GGA-PBEsol gives the (110) surface of B2 RuAl (space group Pm-3m) (8.4 Å film) an electronic DOS in a window of about ±0.2 eV centered on the Fermi energy of 0.866 states/eV per atom.
GGA-PBEsol predicts that the (110) face of ordered W0.5Mo0.5Si2 (space group Imma, orthorhombic) (7.8 Å slab) has an electronic DOS in a window of about ±0.2 eV centered on the Fermi energy of 0.438 states/eV per atom.
r²SCAN gives the (110) face of Al3NiRu (space group I4mm, tetragonal) (8.6 Å slab) an electronic DOS in a window of about ±0.2 eV centered on the Fermi energy of 0.399 states/eV per atom.
GGA-PBEsol gives CoMoTa2 (space group Fm-3m, cubic) an electronic DOS in a window of about ±0.2 eV centered on the Fermi energy of 0.726 states/eV per atom, a mean Fermi speed of 3.351 10⁵ m/s, a degree of spin polarisation around E_F of 43.50 % and a highest spin moment of any atom of 0.919 Bohr magnetons.
GGA-PBEsol predicts that the (010) face of NiPtSi2 (space group Pmc21, orthorhombic) (5.8 Å slab) has an electronic DOS in a window of about ±0.2 eV centered on the Fermi energy of 0.633 states/eV per atom.
LDA gives the (11-20) surface of MoN (space group P63/mmc) (4.2 Å film) (remark: doubtful) an electronic DOS in a window of about ±0.2 eV centered on the Fermi energy of 0.458 states/eV per atom.
PBE+D3 predicts that a free-standing 2D crystal of vulcanite (copper(II) telluride) (thickness of 2 layers) has an electronic DOS in a window of about ±0.2 eV centered on the Fermi energy of 0.371 states/eV per atom.
LDA predicts that the (111) face of CaF2-type cobalt disilicide (12.2 Å slab) has an electronic DOS in a window of about ±0.2 eV centered on the Fermi energy of 0.513 states/eV per atom.
GGA-PBE gives a thin (001)-oriented layer of CoIrSi2 (thickness of about 9 Å, with substitution of the outermost Ir by Pt) an electronic DOS in a window of about ±0.2 eV centered on the Fermi energy of 0.438 states/eV per atom.
GGA-PBEsol predicts that the (11-20) face of NiCoGe2Si2 (space group R3m, rhombohedral) (5.8 Å slab) has an electronic DOS in a window of about ±0.2 eV centered on the Fermi energy of 0.656 states/eV per atom.
GGA-PBEsol gives the (11-20) face of Si3C (space group R3m, rhombohedral) (4.9 Å slab) an electronic DOS in a window of about ±0.2 eV centered on the Fermi energy of 0.356 states/eV per atom.
GGA-PBE predicts that the (100) face of MoTiN (space group I-4m2, tetragonal) (8.5 Å slab) has an electronic DOS in a window of about ±0.2 eV centered on the Fermi energy of 0.752 states/eV per atom.
GGA-PBE predicts that the (100) face of ZnPtZr4 (space group C2/m, monoclinic) (16.1 Å slab) (remark: doubtful: the cell's symmetry or starting geometry may have kept it from a lower structure) has an electronic DOS in a window of about ±0.2 eV centered on the Fermi energy of 1.092 states/eV per atom.
GGA-PBE gives TaHf (space group R-3m, rhombohedral) an electronic DOS in a window of about ±0.2 eV centered on the Fermi energy of 1.326 states/eV per atom and a mean Fermi speed of 5.142 10⁵ m/s.
GGA-PBEsol predicts that the (010) face of ordered RuP0.5As0.5 (space group Pmc21, orthorhombic) (6.5 Å slab) has an electronic DOS in a window of about ±0.2 eV centered on the Fermi energy of 0.582 states/eV per atom.
LDA predicts that C38-type manganese aluminum germanide has an electronic DOS in a window of about ±0.2 eV centered on the Fermi energy of 0.557 states/eV per atom, a degree of spin polarisation around E_F of -14.02 % and a highest spin moment of any atom of 2.132 Bohr magnetons. Measurements on it find an ordered moment of 1.4 μB (powder, for Mn, neutron diffraction).
GGA-PBEsol predicts that the (110) face of zinc-blende iron mononitride (space group F-43m, cubic) (8.9 Å slab) (remark: doubtful) has an electronic DOS in a window of about ±0.2 eV centered on the Fermi energy of 0.641 states/eV per atom.
r²SCAN predicts that the (001) face of NbTa2Ge4Si2 (space group C222, orthorhombic) (20.0 Å slab) has an electronic DOS in a window of about ±0.2 eV centered on the Fermi energy of 0.546 states/eV per atom.
GGA-PBE gives the (11-20) face of MoHfN2 (space group P-6m2, hexagonal) (7.4 Å slab) an electronic DOS in a window of about ±0.2 eV centered on the Fermi energy of 0.669 states/eV per atom.
GGA-PBEsol gives the (110) face of B2 ZrRu (space group Pm-3m, cubic) (9.1 Å slab) an electronic DOS in a window of about ±0.2 eV centered on the Fermi energy of 0.745 states/eV per atom.
r²SCAN gives the (10-10) face of AlNbHfC (space group P-3m1, trigonal) (13.9 Å slab) an electronic DOS in a window of about ±0.2 eV centered on the Fermi energy of 0.491 states/eV per atom.
GGA-PBEsol gives the (0001) face of SnFe3 (space group P63/mmc, hexagonal) (6.4 Å slab) (remark: doubtful) an electronic DOS in a window of about ±0.2 eV centered on the Fermi energy of 0.628 states/eV per atom and a degree of spin polarisation around E_F of -18.32 %.
r²SCAN gives Mo2Ta (space group Fmmm, orthorhombic) an electronic DOS in a window of about ±0.2 eV centered on the Fermi energy of 0.495 states/eV per atom and a mean Fermi speed of 7.766 10⁵ m/s.
GGA-PBE gives a free-standing 2D crystal of Ta2SiS2 (space group R-3m, rhombohedral) (thickness of 2 layers) an electronic DOS in a window of about ±0.2 eV centered on the Fermi energy of 0.337 states/eV per atom.
LDA gives the (11-20) surface of Li5TlIn (space group R3m) (11.4 Å film) (remark: doubtful) an electronic DOS in a window of about ±0.2 eV centered on the Fermi energy of 0.398 states/eV per atom.
r²SCAN gives the (010) face of ordered TaAs0.5P0.5 (space group Imm2, orthorhombic) (6.8 Å slab) an electronic DOS in a window of about ±0.2 eV centered on the Fermi energy of 0.443 states/eV per atom.
r²SCAN predicts that the (10-11) face of Sn4As3 (space group R-3m, rhombohedral) (10.6 Å slab) has an electronic DOS in a window of about ±0.2 eV centered on the Fermi energy of 0.369 states/eV per atom.
r2SCAN+D3(BJ) gives a sheet of NbWS2Se2 (space group Cm) (2 layers) an electronic DOS in a window of about ±0.2 eV centered on the Fermi energy of 0.464 states/eV per atom.
LDA predicts that the (110) face of Sn4Pt (space group Ccce, orthorhombic) (11.2 Å slab) has an electronic DOS in a window of about ±0.2 eV centered on the Fermi energy of 0.416 states/eV per atom.
optB86b-vdW gives the (111) face of tungsten (5.5 Å slab) an electronic DOS in a window of about ±0.2 eV centered on the Fermi energy of 0.838 states/eV per atom.
GGA-PBEsol gives the (110) face of AlNiCoRu (space group F-43m, cubic) (6.1 Å slab) an electronic DOS in a window of about ±0.2 eV centered on the Fermi energy of 1.496 states/eV per atom, a degree of spin polarisation around E_F of -11.85 % and a highest spin moment of any atom of 1.154 Bohr magnetons.
revPBE predicts that a thin (0001)-oriented layer of Ag3Au (slab thickness of about 7 Å) (remark: doubtful) has an electronic DOS in a window of about ±0.2 eV centered on the Fermi energy of 0.463 states/eV per atom.